| crystal | space group | case | method | remark | result | experiment |
|---|---|---|---|---|---|---|
| SrCaPt₃Zn | R3m | -1.5% uniaxial strain parallel to [1-100] | MACE-MPA-0 (machine-learned potential) | without LO-TO splitting | highest optical phonon frequency at Γ 203 cm-1 | - |
| Co2Si | Fm-3m | - | LDA | without LO-TO splitting | highest optical phonon frequency at Γ 446 cm-1 | - |
| K₃F₂Cl | P-3m1 | - | WC | - | theoretical minimum direct band gap 4.764 eV | - |
| AgAuSn | R-3m | - | GGA-PBEsol | - | atomic volume 21.0 Å^3/atom | - |
| KTlGe₂Br₆ | R3 | - | MACE-MPA-0 (machine-learned potential) | - | bulk modulus B 7 GPa | - |
| BaSr₂CaTe₄ | P2/m | - | GGA-PBEsol | doubtful | m_e* 0.34 m_e | - |
| Cs₂Au₂Zn₂Te₃Se | Cm | - | HSE | - | formation energy per atom -0.75 eV per atom | - |
| KCaI2Br | P1 | +1% biaxial strain in the (001) plane | HSE | - | theoretical minimum direct band gap 5.057 eV | - |
| Mg₇S₅SeTe | R3m | - | HSE | doubtful: it includes the strain energy of another functional's geometry | formation energy per atom -1.43 eV per atom | - |
| MgZn₂WN₄ | I-42m | - | GGA-PBEsol | - | bulk modulus B 150 GPa | - |
| Ir | R-3m | - | PET-OMAD-S (machine-learned potential) | - | bulk modulus B 370 GPa | Ir (Fm-3m): bulk modulus = 355 GPa |
| Ti₂Te | I4/mmm | - | LDA | - | atomic volume 17.5 Å^3/atom | - |
| NiAs-type AlAs | P6₃/mmc | (0001) biaxial strain, ε = -1.2% | GFN1-xTB (tight binding) | doubtful: it relaxed to a cell whose proportions differ from the given one's by over 8% | atomic volume 16.5 Å^3/atom | unstrained AlAs (F-43m): volume = 22.67 Å³/atom (diffraction) |
| LiCuGa₂Se₂S₂ | C2 | (010) biaxial strain, ε = -2.4% | r²SCAN | - | atomic volume 20.3 Å^3/atom | - |
| LaAg₃Si | Cm | using the LaAg₃Ga cell parameters | r2SCAN+SOC | doubtful: it relaxed to a cell whose proportions differ from the given one's by over 8% | average DOS within approximately ±0.2 eV of the Fermi level 0.437 states/eV per atom | - |
| SrPbSn₂O₆ | Imm2 | - | GGA-PBEsol | - | bulk modulus B 152 GPa | - |
| L12 FePd3 | Pm-3m | +4.5% biaxial strain in the (110) plane, other dimensions held | MEAM (force field) | without LO-TO splitting | highest optical phonon frequency at Γ 154 cm-1 | - |
| Ba₄Te₃O | Pm-3m | - | r2SCAN+D3(BJ) | doubtful | orientationally averaged electronic relative permittivity ε_r,∞ 5.271; long-wavelength refractive index n_∞ averaged over polarisation directions 2.296 | - |
| Cd₄S₂SeTe | I-42m | - | r²SCAN | doubtful | orientationally averaged electronic relative permittivity ε_r,∞ 6.364; long-wavelength refractive index n_∞ averaged over polarisation directions 2.523 | - |
| BiSb₃S₄Te₂ | Cm | +2% uniaxial strain parallel to [010] | MACE-MPA-0+D3(BJ) (machine-learned potential) | - | lowest ω_opt(Γ) (< 0 if imaginary) 43.95 cm-1 | - |
| Sn₂ZrSe₆ | R-3 | - | HSE06+D3(BJ) | without LO-TO splitting | highest optical phonon frequency at Γ 263 cm-1 | - |
| K2CuIrH6 | P-3m1 | +1% biaxial strain in the (0001) plane | HSE | - | strain perpendicular to the (0001) plane 0.010 % | - |
| Cs₂HgSe | Fm-3m | - | WC | - | atomic volume 37.7 Å^3/atom | - |
| In₂Ga₂BAs₅ | I-4m2 | +4.5% [110] uniaxial strain, lateral dimensions fixed | PET-OMAD-S (machine-learned potential) | - | lowest ω_opt(Γ) (< 0 if imaginary) 45.24 cm-1 | - |